r2SCAN+U run on tetragonal RbCeCu2F8 (#97) finished: average Bader charge of Rb = 0.91 e, average Bader charge of Ce = 2.46 e, average Bader charge of Cu = 1.34 e, average Bader charge of F = -0.76 e
r2SCAN run on tetragonal MgCrPd14 (#123) finished: Cr 3d partial density of states at the Fermi level per eV per Cr atom = 1.79, Pd 4d partial density of states at the Fermi level per eV per Pd atom = 1.27
r2SCAN run on monoclinic La6PtAu2N (#14) finished: mean La Bader volume = 26.6 Å3, mean Pt Bader volume = 33.0 Å3, mean Au Bader volume = 37.9 Å3, mean N Bader volume = 16.0 Å3
r2SCAN run on CmTaO4 (P2/c) finished: ΔE_f = -3.42 eV per atom
r2SCAN run on monoclinic FeV2Se4 (#12) finished: net magnetic moment μ = 0.00 Bohr magnetons per atom
r2SCAN run on tetragonal Sr2Ir3ZnGe4 (#115) finished: volume per atom = 19.1 Å3/atom
r2SCAN with spin–orbit coupling run on triclinic Fe3Zn2 (#2) finished: μ₀M_spin = 1.45 T
r2SCAN run on hexagonal Hf2PtP2 (#194) finished: product of resistivity and electron mean free path along the least favourable axis = 40.4 ×10⁻¹⁶ Ω m²
r2SCAN+rVV10 run on Rb2Mg2BiAs (P4mm) finished: mean Rb Bader volume = 31.1 Å3, mean Mg Bader volume = 7.8 Å3, mean Bi Bader volume = 59.6 Å3, mean As Bader volume = 52.1 Å3
r2SCAN with spin–orbit coupling run on monoclinic Na2CrO4·4H2O (#14) finished: energy separation of the spin-split valence bands = 0.00 meV, spin-splitting parameter α of the valence band = 0.00 eV Å, SOC-induced conduction-band spin splitting = 0.00 meV, spin-splitting coefficient α for conduction electrons = 0.00 eV Å
r2SCAN run on tetragonal ordered Ta0.8Nb0.2W (#123) finished: L* value = 76, CIELAB a* = 4, CIE 1976 b* coordinate = 0.00, CIELAB chroma C* = 4
HSE06 run on triclinic C13H12Cl3N3Zn (#2) finished: calculated smallest direct gap = 2.46 eV, calculated energy gap including spin-orbit interaction = 2.46 eV
r2SCAN run on Li4Al3Ge3O12Cl (P-43n) finished: electron effective mass m* = 0.52 mₑ
r2SCAN+rVV10 run on monoclinic C8H8Br2O (#4) finished: volume per atom = 11.2 Å3/atom [measured: volume 12.03 Å³/atom (298 K, diffraction)]
r2SCAN run on orthorhombic Sc6MgRu5 (#71) finished: ΔE_f = -0.52 eV per atom
r2SCAN+rVV10 run on rhombohedral BaHgGa2Cl8 (#148) finished: Ga quadrupolar coupling constant C_Q (absolute value) = 23.8 MHz, position of the highest-frequency peak in the gallium NQR spectrum = 11.9 MHz
r2SCAN+U run on monoclinic RbK2CeBr6 (#14) finished: mean Rb Bader volume = 29.2 Å3, mean K Bader volume = 23.4 Å3, mean Ce Bader volume = 21.0 Å3, mean Br Bader volume = 46.2 Å3
r2SCAN+rVV10 run on rhombohedral antimony triiodide finished: stiffness coefficient c15 = 2.4 GPa
r2SCAN run on tetragonal Rb2BaNp2O7 (#139) finished: electron effective mass m* = 6.10 mₑ
r2SCAN run on monoclinic CuIrF6 (#15) finished: μ_Cu = 0.74 Bohr magnetons, μ_Ir = 0.54 Bohr magnetons
r2SCAN run on hexagonal SrCuOSe (#186) finished: net magnetic moment μ = 0.14 Bohr magnetons per atom
r2SCAN+rVV10 run on tetragonal ordered CuGa0.5Al0.5Te2 (#121) finished: slope of E_g versus pressure = 40.7 meV/GPa, calculated volume deformation potential of the band gap a_V = -2.39 eV, calculated hydrostatic deformation potential of the lowest direct gap (dE/d ln V) = -3.54 eV, bulk modulus −V(∂P/∂V) = 58.7 GPa
r2SCAN run on monoclinic Cu6ZnGa3 (#11) finished: mean Cu Bader volume = 12.3 Å3, mean Zn Bader volume = 12.3 Å3, mean Ga Bader volume = 13.5 Å3
r2SCAN+U+rVV10 run on PbFe2I8 (C2/m) finished: Fe–I nearest-neighbor distance = 2.51 angstrom, Pb–I nearest-neighbor distance = 3.21 angstrom